DFT results

Compound, Space group, System, Functional, Calculated Eg^dir [eV], lab value
NaLaZr₂O₆, Imm2, +2.4% (001) biaxial strain, HSE06@PBE, 5.740, -
Pb₂SO₅, C2/m, +2% (001) biaxial strain, HSE06@PBE, 4.426, -
BaSrTi2O6, P4mm, -, GW (G0W0@PBE), 3.743, "BaSrTi2O6 (alloy, Pm-3m): smallest direct gap 3.96 eV (film, optical transmittance)"
CaCo2O4, Cmcm, -, r2SCAN meta-GGA, 0.894, -
SiSSe, P3m1, shear strain of +0.75% between the [1-100] and [0001] directions, r²SCAN0, 3.141, -
Ba₂SnTiO₆, P4mm, -, DFT (PBE), 2.712, -
tin disulfide, -, "isolated sheet, +1.5% equibiaxial in-plane strain", PBE0@PBE, 3.467, -
Sn₃GeO₈, Immm, +0.5% (100) biaxial strain, DFT (PBEsol), 0.848, -
Pb₃Si₃N₈, R3, -, HSE06@PBE, 1.361, -
BaSrZr2O6, Fm-3m, at 8 GPa, HSE06@PBE, 5.242, -
tungsten ditelluride, -, isolated sheet, r2SCAN meta-GGA, 1.130, -
rock salt sodium chloride, -, -, GW (G0W0@PBE), 8.163, band gap 8.97 eV
boron nitride, Fmm2, -, HSE03, 5.643, "BN (hexagonal (h-BN), P63/mmc): smallest direct gap 6.45 eV (film, doped, 300 K, photocurrent excitation spectroscopy)"
Li₄Y₃GaSe₈, R3m, -, DFT (PBE), 0.708, -
silicon carbide, Amm2, -, GW (G0W0@PBE), 0.955, "SiC (cubic, F-43m): smallest direct gap 6.0 eV (300 K)"
LaYO3, P3m1, at 7.5 GPa, HSE06 hybrid DFT, 5.908, -
Li₂BaMgP₂O₈, P-3, -, HSE06@PBE, 7.583, -
SiO2, P6422, "+4.5% biaxial strain in the (0001) plane, other dimensions held", PBE0@PBE, 7.901, "unstrained SiO2 (P42/mnm): optical gap 8.75 eV (single crystal, 290 K, optical absorption threshold)"
HfSi₂O₆, C222, -, HSE06@PBE, 7.018, -
LiH2OI, Cmcm, -, PBE+D3, 3.835, -
InScBN₃, Cm, -, DFT (PBEsol), 1.805, -
GeSi₂, P-3m1, -1.2% (0001) biaxial strain, HSE06 hybrid DFT, 1.898, -
MgI2, R-3m, -1.5% biaxial strain in the (0001) plane, HSEsol, 4.584, -
Li4AgCuP2, R3m, -, HSE06 hybrid DFT, 1.464, -